First-principles data

Calculations on copper-site nickel in CuPSe [#62] (1 in 8) with DFT (r2SCAN) yield a cell length a of 11.49 Å, a unit-cell parameter b of 3.685 Å, a lattice constant c of 5.423 Å, an average distance from the impurity site to the 4 nearest atoms of 2.255 Å and an atomic volume change ΔΩ/Ω$_{0}$ of -1.035 %.

Calculations on PuGa3 [P63/mmc] with DFT (PBEsol) (remark: not the ground state) yield a cell length a of 6.129 Å and a lattice constant c of 4.548 Å. As measured, it has a = 6.3, c = 4.54 Å (Ni3Sn type).

With hybrid DFT (HSE06), we obtain for CsHIF7 [P-1] a cell length a of 5.579 Å, a unit-cell parameter b of 8.400 Å and a lattice constant c of 8.775 Å. As measured, CsHIF7 (P-1) has a = 5.303, b = 8.163, c = 8.437 Å (120 K, X-ray diffraction, on the paper's own axes).

Calculations on Sn$_{3}$CaSe$_{4}$ [#65] with DFT (r2SCAN) yield a cell length a of 8.534 Å, a unit-cell parameter b of 12.04 Å and a lattice constant c of 4.251 Å.

With r²SCAN+D3(BJ), we obtain for Sn$_{4}$ZrS$_{4}$Se$_{6}$ [#156] a cell length a of 3.756 Å and a lattice constant c of 30.51 Å.

Calculations on indium-site silver in In$_{2}$Zn [#225] (1 in 16) with DFT (r2SCAN) yield a cell length a of 6.507 Å, an average distance from the impurity site to the 4 nearest atoms of 2.776 Å and an atomic volume change ΔΩ/Ω$_{0}$ of -1.584 %.

With DFT (r2SCAN), we obtain for tellurium-site selenium (site 3 of 7) in Hg$_{2}$Cd$_{5}$Te$_{7}$ [#8] (1 in 21) a cell length a of 8.016 Å, a unit-cell parameter b of 4.628 Å, a lattice constant c of 26.55 Å, an average distance from the impurity site to the 4 nearest atoms of 2.700 Å and an atomic volume change ΔΩ/Ω$_{0}$ of -0.887 %.

With DFT (r2SCAN), we obtain for Ge substituting for Au in L12 AuCu3 [Pm-3m] (1 in 8) a cell length a of 3.728 Å, an average distance from the impurity site to the 12 nearest atoms of 2.604 Å and an atomic volume change ΔΩ/Ω$_{0}$ of -0.660 %.

With DFT (r2SCAN), we obtain for P substituting for Ge (next to 4 Ge) in SnGe3 [R3m] (16.7% P) a cell length a of 4.229 Å, a lattice constant c of 19.82 Å, an average distance from the impurity site to the 4 nearest atoms of 2.454 Å and an atomic volume change ΔΩ/Ω$_{0}$ of -1.005 %.

Calculations on Sr4SSe3 [P2/c] with DFT (r2SCAN) yield a cell length a of 7.615 Å, a unit-cell parameter b of 8.794 Å and a lattice constant c of 7.612 Å.

With DFT (r2SCAN), we obtain for Nb substituting for Ti (next to 2 Al, 12 Co and 2 Ti) in Ti2TaCo8Al [Pmm2] (1 in 4) (remark: doubtful) a cell length a of 4.717 Å, a unit-cell parameter b of 4.724 Å, a lattice constant c of 6.682 Å, an average distance from the impurity site to the 16 nearest atoms of 2.804 Å and an atomic volume change ΔΩ/Ω$_{0}$ of 0.414 %.

With DFT (r2SCAN), we obtain for a two-dimensional (2D) nanosheet of Te$_{2}$As$_{2}$Se a cell length a of 3.964 Å and a geometric thickness (center to center of the outermost atoms) of 6.590 Å.

With DFT (r2SCAN), we obtain for C substituting for N (site 4 of 4) in In5GaN6 [R3] (1 in 12) a cell length a of 6.039 Å, a lattice constant c of 17.06 Å, an average distance from the impurity site to the 4 nearest atoms of 2.133 Å and an atomic volume change ΔΩ/Ω$_{0}$ of 0.763 %.

With DFT (r2SCAN), we obtain for Al$_{2}$Rh$_{3}$Mo [#123] a cell length a of 2.868 Å, a lattice constant c of 9.938 Å, a ρ$_{calc}$ of 9.318 g/cm3, an average nearest-neighbor distance of 2.585 Å and a smallest interatomic separation of 2.549 Å.

Calculations on magnesium-site beryllium in β-NaFeO2-type MgSiN$_{2}$ (1 in 8) with hybrid DFT (HSE06) yield a cell length a of 5.243 Å, a unit-cell parameter b of 6.375 Å, a lattice constant c of 4.935 Å, an average distance from the impurity site to the 4 nearest atoms of 1.897 Å and an atomic volume change ΔΩ/Ω$_{0}$ of -2.474 %.

Calculations on arsenic-site tin in Cu$_{3}$AsS$_{4}$ [#215] (1 in 4) with DFT (r2SCAN) yield a cell length a of 5.278 Å, an average distance from the impurity site to the 4 nearest atoms of 2.435 Å and an atomic volume change ΔΩ/Ω$_{0}$ of 1.252 %.

Calculations on Al$_{3}$In$_{2}$Sc$_{3}$N$_{8}$ [#156] with DFT (r2SCAN) yield a cell length a of 3.365 Å and a lattice constant c of 21.47 Å.

With DFT (r2SCAN), we obtain for antimony-site silicon in ZnRhSb [#216] (1 in 8) a cell length a of 6.034 Å, an average distance from the impurity site to the 4 nearest atoms of 2.435 Å and an atomic volume change ΔΩ/Ω$_{0}$ of -2.091 %.

Calculations on LaYC4 [P4/nmm] with DFT (r2SCAN) yield a cell length a of 3.831 Å, a lattice constant c of 12.74 Å, a ρ$_{calc}$ of 4.897 g/cm3, an average nearest-neighbor distance of 1.706 Å and an average distance from La to its 10 nearest neighbors of 2.757 Å.

With DFT (PBEsol), we obtain for magnesium-site indium in Fe$_{3}$Mg$_{2}$P [#166] (25% In) (remark: not the ground state) a cell length a of 4.932 Å, a lattice constant c of 11.04 Å, an average distance from the impurity site to the 16 nearest atoms of 2.843 Å and an atomic volume change ΔΩ/Ω$_{0}$ of 1.457 %.

With DFT (PBEsol), we obtain for germanium-site tin (8-fold site) in InPt$_{4}$Y$_{2}$Ge$_{3}$ [#21] (1 in 9) a cell length a of 5.806 Å, a unit-cell parameter b of 5.837 Å, a lattice constant c of 11.13 Å, an average distance from the impurity site to the 8 nearest atoms of 2.853 Å and an atomic volume change ΔΩ/Ω$_{0}$ of 1.287 %.

Calculations on SnAg$_{2}$Te$_{3}$ [#43] with DFT (PBEsol) yield a cell length a of 9.042 Å, a unit-cell parameter b of 27.09 Å, a lattice constant c of 12.68 Å, a ρ$_{calc}$ of 6.134 g/cm3, an average nearest-neighbor distance of 2.736 Å and a smallest interatomic separation of 2.715 Å.

Calculations on Bi substituting for Ca (next to 5 Br and 1 Cl) in Ca2Br3Cl [Pm] (1 in 8) with DFT (r2SCAN) yield a cell length a of 6.413 Å, a unit-cell parameter b of 4.331 Å, a lattice constant c of 6.962 Å, an average distance from the impurity site to the 6 nearest atoms of 3.129 Å and an atomic volume change ΔΩ/Ω$_{0}$ of 1.167 %.

With DFT (r2SCAN), we obtain for germanium-site silicon in CdRb$_{2}$Ge [#63] (1 in 8) a cell length a of 11.01 Å, a unit-cell parameter b of 8.348 Å, a lattice constant c of 6.490 Å, an average distance from the impurity site to the 2 nearest atoms of 2.554 Å and an atomic volume change ΔΩ/Ω$_{0}$ of -0.203 %.